Computed values

cubic HoIr3B [Pm-3m, No. 221] / DFT (PBEsol) / atomic volume: 14 Å³ per atom
orthorhombic LuNbO3 [Pbca, No. 61] / r2SCAN+rVV10 / theoretical density: 8.59 g/cm³ / energy above the lowest-energy combination of other phases: -41 meV/atom / cohesive energy: 7.33 eV per atom
rhombohedral Ba3(AsO4)2 [R-3m, No. 166] / r2SCANh / atomic volume: 16 Å³ per atom; vs measured: volume 15.63 Å³/atom (diffraction)
hexagonal Mn6PtSi [P-6m2, No. 187] / r2SCAN meta-GGA / total magnetic moment per atom: 1.0 μB/atom
Na2Ca4Ni3ScO12 [C2] / r2SCAN meta-GGA / theoretical density: 4.15 g/cm³ / energy above the lowest-energy combination of other phases: 46 meV/atom / cohesive energy: 5.09 eV per atom
ScMn2GaGe [I4mm] / r2SCAN meta-GGA / bulk elastic modulus: 85 GPa
cubic BaCa3TiAs4 [P-43n, No. 218] / r2SCAN meta-GGA / theoretical density: 3.96 g/cm³ / energy above the lowest-energy combination of other phases: 25 meV/atom / cohesive energy: 4.02 eV per atom
Sr5CaRu3H18 [I-4m2] / r2SCAN meta-GGA / energy required to liberate one H2 molecule: 2.08 eV per molecule / first-step weight loss due to H2 release: 1.89 %
L21 MnCo2As / r2SCAN meta-GGA / theoretical density: 8.72 g/cm³ / energy above the lowest-energy combination of other phases: 60 meV/atom / cohesive energy: 4.08 eV per atom / density of states at the Fermi level: 0.28 per eV per atom
orthorhombic V14Fe3B2 [Cmmm, No. 65] / r2SCAN meta-GGA / theoretical density: 6.48 g/cm³ / energy above the lowest-energy combination of other phases: 45 meV/atom / cohesive energy: 5.05 eV per atom / density of states at the Fermi level: 0.89 per eV per atom
tetragonal LiBH4 [P-42_1m, No. 113] / r2SCAN meta-GGA / theoretical density: 0.70 g/cm³ / cohesive energy: 3.21 eV per atom; vs measured: LiBH4 (Pnma): density 0.666 g/cm³
orthorhombic GeSiSe4 [Aea2, No. 41] / r2SCAN+rVV10 / total magnetic moment per atom: 0.0 μB/atom
orthorhombic BiGaO2(CO3) [Pnma, No. 62] / r2SCAN+rVV10 / calculated VBM–CBM gap: 3.7 eV
orthorhombic Ti4Mn4Al [Pmma, No. 51] / r2SCAN meta-GGA / bulk elastic modulus: 73 GPa
rhombohedral Ga5As4P [R3m, No. 160] / r2SCAN+rVV10 / calculated VBM–CBM gap: 1.2 eV; vs measured: GaP0.2As0.8 (alloy, F-43m): band gap 1.65 eV (300 K, direct, electroreflectance)
Rb6BaI8 [Fm-3m] / r2SCAN meta-GGA / theoretical density: 3.40 g/cm³ / energy above the lowest-energy combination of other phases: 13 meV/atom / cohesive energy: 2.90 eV per atom
tetragonal W4Fe2Ge [P4/nmm, No. 129] / r2SCAN meta-GGA (remark: the magnetic order is undecided) / total magnetic moment per atom: 0.7 μB/atom
monoclinic Co3ZnGa3 [P2_1/m, No. 11] / r2SCAN meta-GGA / highest magnetic moment on any atom: 0.96 μ_B / magnetization: 0.00 T / absolute DOS spin polarization at EF: 0.00 % / ferromagnetic stabilization energy relative to the lowest competing magnetic order: -29 meV per magnetic atom
NaYbScS3 [C2/m], start: HSE06 / G₀W₀@HSE06 / min. Eg^dir (G0W0, HSE06 start): 0.39 eV / smallest vertical gap relative to the band gap Eg, both from HSE06-based G₀W₀: 0.02 eV
monoclinic LiAlH4 [P2/c, No. 13] / r2SCAN meta-GGA / total magnetic moment per atom: 0.0 μB/atom
triclinic Cu3GaO3 [P1, No. 1] / r2SCAN meta-GGA / highest magnetic moment on any atom: 0.60 μ_B / magnetization: 0.04 T / absolute DOS spin polarization at EF: 18 % / ferromagnetic stabilization energy relative to the lowest competing magnetic order: -27 meV per magnetic atom
V2MoO5 [Cmcm] / r2SCAN+U / E_f: -2.3 eV per atom
rhombohedral Mg2In3CrS8 [R-3m, No. 166] / HSE06 hybrid DFT / calculated minimum direct energy gap: 2.60 eV
LiCa2Mn2P3 [Cmcm] / r2SCAN meta-GGA / shear modulus: 36 GPa / elastic modulus: 88 GPa